First-principles data

Li3Ga6N7 in R-3m, (0001) surface by r2SCAN meta-GGA → surface energy 0.70 J/m²
hexagonal BiCaCu in P6$_{3}$/mmc by r2SCAN+rVV10 (remark: with spin-orbit coupling) → energy above competing phases 70 meV/atom
CsY21B28Cl14 in P-3 by r2SCAN+rVV10 → mean surface energy of the equilibrium shape 0.32 J/m², share of the equilibrium shape on its main form of face 81 %, flatness of the equilibrium shape 7.77, elongation of the equilibrium shape 1, sphericity of the equilibrium shape 0.50, formation energy of a 5 nm particle -1.145 eV per atom
(211) cubic Ac$_{4}$Si$_{3}$ surface in I$\bar{4}$3d by r2SCAN+rVV10 → surface energy 1.02 J/m²
orthorhombic Se$_{24}$V$_{9}$W$_{5}$ in Pmm2 by r2SCAN meta-GGA (remark: the magnetic order is undecided) → largest atomic moment 1.97 μB, magnetisation 0.07 T, size of the spin polarisation at Fermi level 16 %
(021) orthorhombic H$_{3}$HfNi surface in Cmcm by r2SCAN meta-GGA (remark: on (021), nearest to Ni) → barrier to splitting gaseous H2 in r2SCAN 0.03 eV, barrier to splitting adsorbed H2 in r2SCAN 0.21 eV, transition-state energy for splitting H2 in r2SCAN -0.01 eV, energy of H2's fragments side by side in r2SCAN -0.07 eV
Cu3Ga3Si5P8S4 in C2 by HSE06 hybrid DFT → net moment 0.00 μB per atom
orthorhombic As$_{4}$Ba$_{2}$O$_{2}$TaTi$_{3}$ in Pmma by r2SCAN meta-GGA → net moment 0.00 μB per atom
tetragonal Mg$_{2}$NiRhSb$_{2}$ in P$\bar{4}$m2 by the RPA on formation and cohesion (on r2SCAN's orbitals) → formation energy by the RPA -0.49 eV per atom, cohesive energy by the RPA 3.51 eV per atom
(11$\bar{2}$) monoclinic Mg$_{4}$O$_{16}$TeW$_{3}$ surface in P2 by r2SCAN meta-GGA → surface energy 0.94 J/m²
orthorhombic Ge$_{10}$Si$_{9}$W$_{10}$ in Amm2 by r2SCAN meta-GGA → energy of formation -0.09 eV per atom
monoclinic Cu$_{2}$GeHgS$_{3}$Te in Cm by r2SCAN meta-GGA → density 5.91 g/cm³, energy above competing phases 73 meV/atom, cohesive energy 3.20 eV/atom
tetragonal Co$_{2}$FePd$_{3}$ in P4/mmm by r2SCAN meta-GGA → bulk modulus 187 GPa
rhombohedral CrP$_{4}$Si$_{2}$ in R3m by HSE06 hybrid DFT → theoretical least direct gap 0.99 eV
triclinic O$_{6}$SnTa$_{2}$ in P$\bar{1}$ by r2SCAN meta-GGA → energy above competing phases 96 meV/atom
orthorhombic MoS$_{4}$W in Amm2 by rev-vdW-DF2 → theoretical band gap 0.92 eV [expt.: MoS4W (alloy, P63/mmc): band gap = 1.4 eV (photoluminescence at ambient conditions)]
NiCuIn3 in P3m1, (11-20) surface, sites: 1 by RPA, on RPBE's structures (remark: relaxed again to a volume 10% larger than its try's) → adsorption energy of H in the RPA 0.02 eV, adsorption energy of CO in the RPA -0.87 eV, adsorption energy of H less that of CO in the RPA 0.89 eV
monoclinic AgLiO$_{4}$SiZn in Pc by r2SCAN meta-GGA → net moment 0.00 μB per atom
tetragonal As$_{2}$CNb$_{2}$Si in P$\bar{4}$m2 by r2SCAN meta-GGA → volume 14.5 Å³ per atom
orthorhombic BiCuLiS$_{4}$Sb in Pmn2$_{1}$ by r2SCAN+D4 → density 5.08 g/cm³, energy above competing phases 24 meV/atom
tetragonal GeHf$_{3}$O$_{8}$ in I$\bar{4}$2m by r2SCAN meta-GGA → static permittivity 22.0
hexagonal BBa$_{3}$O$_{3}$P in P6$_{3}$/mmc by r2SCAN meta-GGA → density 4.65 g/cm³, energy above competing phases -34 meV/atom, cohesive energy 5.53 eV/atom
(100) monoclinic CaFNaO$_{4}$SiSr surface in P2$_{1}$/c by r2SCAN meta-GGA → ionization potential 5.37 eV
orthorhombic Gd$_{2}$HfMgO$_{8}$Rb$_{4}$ in Cmcm by HSE06 hybrid DFT → theoretical band gap 4.82 eV